DFT results

According to PBEsol, Mg2MoAs2F (P-6m2, hexagonal) has a density of 4.710 g/cm³, a mean distance to the nearest neighbour of 2.220 Å, a lattice constant a of 3.486 Å, a lattice constant c of 10.50 Å and a mean distance from the As site to its 6 nearest neighbours of 2.625 Å.

At the PBEsol level, ScIn3N4 (Pm-3m) (-4.5% biaxial strain in the (001) plane) shows a density of 7.918 g/cm³, a mean distance to the nearest neighbour of 2.203 Å, a shortest distance from N to its first shell of neighbours of 2.203 Å, a longest distance from N to its first shell of neighbours of 2.407 Å and a strain normal to the (001) plane of 4.334 %.

According to PBE, ScInAlN3 (Cm, monoclinic) (Cm order with 57% unlike pairs) has a density of 4.691 g/cm³ and a mean distance to the nearest neighbour of 1.988 Å.

At the PBEsol level, NiMo2 (P-3m1, trigonal) shows a density of 10.01 g/cm³, a mean distance to the nearest neighbour of 2.633 Å, a lattice constant a of 2.667 Å, a lattice constant c of 6.749 Å and a mean distance from the Mo site to its 3 nearest neighbours of 2.633 Å.

At the PBE level, YLuAl6O12 (P1, triclinic) shows a density of 4.567 g/cm³, a mean distance to the nearest neighbour of 1.840 Å, a lattice constant a of 6.248 Å, a lattice constant b of 6.415 Å, a lattice constant c of 6.683 Å and a mean distance from the Lu site to its 6 nearest neighbours of 2.196 Å.

According to LDA, Ag2H (P-3m1) has a density of 10.29 g/cm³, a mean distance to the nearest neighbour of 2.095 Å, a lattice constant a of 2.889 Å, a lattice constant c of 4.836 Å and a mean distance from the H site to its 6 nearest neighbours of 2.095 Å.

According to r2SCAN, BiSbS3 (Immm) has a density of 5.582 g/cm³, a mean distance to the nearest neighbour of 2.629 Å, a lattice constant a of 4.559 Å, a lattice constant b of 4.993 Å, a lattice constant c of 22.32 Å and a mean distance from the S site to its 6 nearest neighbours of 3.001 Å.

At the r2SCAN level, Rb2PtC2 (P-3m1, trigonal) shows a density of 4.930 g/cm³, a mean distance to the nearest neighbour of 2.164 Å, a lattice constant a of 5.400 Å, a lattice constant c of 5.203 Å and a mean distance from the Rb site to its 15 nearest neighbours of 3.665 Å. Experiment gives it a = 5.369, c = 5.224 Å (diffraction).

At the PBE level, rutile NbO2 (P42/mnm, tetragonal) shows a density of 5.811 g/cm³, a mean distance to the nearest neighbour of 2.027 Å, a lattice constant a of 4.950 Å, a lattice constant c of 2.913 Å and a mean distance from the Nb site to its 6 nearest neighbours of 2.057 Å. When it is measured, the density is 5.9 g/cm³ (rutile type) and a = 4.82, c = 2.98 Å (C4 (rutile type)).

According to PBEsol, CoAs2 (Pnnm, orthorhombic) has a density of 7.659 g/cm³, a mean distance to the nearest neighbour of 2.323 Å, a lattice constant a of 5.071 Å, a lattice constant b of 5.833 Å, a lattice constant c of 3.061 Å and a shortest distance from Co to another atom of 2.323 Å. Measurements on it find a density of 7.2 g/cm³ (orthorhombic).

At the PBEsol level, ordered CdSe0.5Te0.5 (Pmn21, orthorhombic) shows a density of 5.758 g/cm³, a mean distance to the nearest neighbour of 2.678 Å, a lattice constant a of 4.447 Å, a lattice constant b of 7.699 Å, a lattice constant c of 7.267 Å and a mean distance from the Cd site to its 4 nearest neighbours of 2.727 Å.

According to PBE+D3(BJ), AlBNSb (P-6m2) has a density of 4.078 g/cm³, a mean distance to the nearest neighbour of 2.007 Å, a lattice constant a of 3.477 Å, a lattice constant c of 6.750 Å and a mean distance from the Sb site to its 3 nearest neighbours of 2.007 Å.

According to PBEsol, B1 GaN (at 10 GPa) has a density of 7.683 g/cm³, a mean distance to the nearest neighbour of 2.084 Å and a shortest distance from Ga to another atom of 2.084 Å. Experiment gives GaN (P63mc) at ambient pressure a density of 6.1 g/cm³ (298 K).

At the PBE level, ordered HgS0.5Se0.5 (Cm, monoclinic) shows a density of 7.356 g/cm³, a mean distance to the nearest neighbour of 2.630 Å, a lattice constant a of 22.54 Å, a lattice constant b of 4.338 Å, a lattice constant c of 7.095 Å and a β of the conventional cell of 90.00 °.

According to PBEsol, LaAuCoGe2 (I-4m2) has a density of 9.696 g/cm³, a mean distance to the nearest neighbour of 2.645 Å, a lattice constant a of 4.204 Å, a lattice constant c of 10.47 Å and a mean distance from the Au site to its 4 nearest neighbours of 2.499 Å.

At the PBE level, PtCu2 (I4/mmm, tetragonal) shows a density of 13.50 g/cm³, a mean distance to the nearest neighbour of 2.556 Å, a lattice constant a of 2.809 Å, a lattice constant c of 10.05 Å and a mean distance from the Cu site to its 12 nearest neighbours of 2.654 Å.